Q: What does PET-MAD-S 1.6 (machine-learned potential) give for TiMo3Si2 (Fmm2)?
A: The atomic volume is 14.5 A^3/atom.

Q: What does HSE06 give for InB3P2Sb2 (P-4m2, No. 115)?
A: The theoretical Eg^dir is 0.530 eV, the G_Hill is 77.89 GPa, the Young's modulus E in the Hill approximation is 187.4 GPa, the elastic stiffness c11 is 216.8 GPa, the elastic stiffness c12 is 24.75 GPa and the elastic stiffness c13 is 63.98 GPa.

Task: estimate the PET-OMAD-S (machine-learned potential) result for MoRh6Si (P4/mmm, No. 123).
Answer: E_form -0.38 eV atom⁻¹

Task: estimate the r2SCAN result for MgCdZn4S6 (Pmm2, No. 25).
Answer: E_form -1.07 eV atom⁻¹

Q: What does LDA give for Nb3Ir (Pm-3n, No. 223)?
A: The atomic volume is 16.4 A^3/atom.
When it is measured, the volume is 16.92 Å³/atom (diffraction).

Q: What does HSE06 give for Nb5Ni (P4/mmm, No. 123)?
A: The E_form is 0.01 eV atom⁻¹.

Q: What does TM give for ZrTaNb2 (Fm-3m, No. 225)?
A: The density of states within about 0.2 eV of the Fermi energy is 1.656 states/eV per atom and the Fermi velocity averaged over the Fermi surface is 4.428 10⁵ m/s.

Q: What does mBEEF give for K2Na2OSe (P4mm)?
A: The atomic volume is 22.3 A^3/atom.

Q: What does r2SCAN give for beta-Sn (ε_biax = +2.4% in the (100) plane, all other strains zero)?
A: The density of states within about 0.2 eV of the Fermi energy is 0.464 states/eV per atom, the Fermi velocity averaged over the Fermi surface is 12.78 10⁵ m/s, the ħω_p (directional average) is 8.793 eV, the ρ × λ (directional average) is 8.852 10⁻¹⁶ Ω m², the strain energy Es is 10.50 meV/atom and the avg. in-plane stress (+ = tension) is 2.436 GPa.

Task: estimate the GW (G₀W₀@HSE06) result for ordered Cd0.25Zn0.75Se (Pm, No. 6).
Answer: theoretical Eg^dir 2.503 eV
In experiments on Cd0.25Zn0.75Se (alloy, F-43m), the band gap is 2.46 eV (film, 15 K, photoluminescence).

Task: estimate the HSE06 result for LuAl2N3 (Imm2, No. 44).
Answer: incompressibility 174 GPa

Q: What does r2SCAN give for Cd6MgSe3Te4 (R3m, No. 160)?
A: The theoretical band gap Eg is 0.72 eV.

Task: estimate the r2SCAN result for YPd2P2 (P4/mmm, No. 123).
Answer: density of states within about 0.2 eV of the Fermi energy 0.399 states/eV per atom, ħω_p (directional average) 5.605 eV, ωp (basal plane) 4.660 eV, intraband plasma frequency ωp (E ∥ c) 7.128 eV, ρ × λ (directional average) 11.34 10⁻¹⁶ Ω m² and resistivity–mean free path product in the basal plane 15.97 10⁻¹⁶ Ω m²

Q: What does HSE06 give for Mg3Sr (Fm-3m, No. 225)?
A: The density of states within about 0.2 eV of the Fermi energy is 0.512 states/eV per atom and the Fermi velocity averaged over the Fermi surface is 6.861 10⁵ m/s.

Task: estimate the PET-OMAD-S (machine-learned potential) result for B2 RuHf.
Answer: Poisson's ratio νH in the Hill approximation 0.286, longitudinal sound velocity vl (polycrystalline) 4.823 km/s, transverse acoustic velocity vT in polycrystalline form 2.643 km/s and ΘD (elastic) 344.6 K

Task: estimate the r2SCAN result for LaNi4Si (Cmmm, No. 65).
Answer: E_form -0.50 eV atom⁻¹

Task: estimate the WC result for CaLaPd (I4mm, No. 107).
Answer: density of states within about 0.2 eV of the Fermi energy 1.186 states/eV per atom and Fermi velocity averaged over the Fermi surface 2.804 10⁵ m/s

Q: What does r2SCAN give for Mg2Cd3Se5 (I-4m2) (+0.5% biaxial strain in the (001) plane)?
A: The total (electronic + ionic) dielectric constant is 8.5.

Q: What does LDA give for SnCSi6 (P-42m)?
A: The atomic volume is 18.1 A^3/atom.

Q: What does MACE-MPA-0 (machine-learned potential) give for Nb3W2Mo4 (P-3m1, No. 164)?
A: The incompressibility is 305 GPa.

Q: What does r2SCAN+rVV10 give for ZrMo3Se2Te6 (P3m1, No. 156)?
A: The E_form is -0.54 eV atom⁻¹.

Q: What does r2SCAN give for Ti5In (P-62m, No. 189) (ε_biax = +1% in the (0001) plane, all other strains zero)?
A: The theoretical band gap Eg is 0.00 eV.

Q: What does r2SCAN give for Cs2KZrOH5 (I4mm) (+1% uniaxial strain along [100]) (remark: without LO-TO splitting)?
A: The highest phonon wavenumber at q = 0 (without LO–TO splitting) is 1452 cm⁻¹.

Q: What does TASK give for CaLaAsS (R3m)?
A: The electron effective mass is 0.38 m0.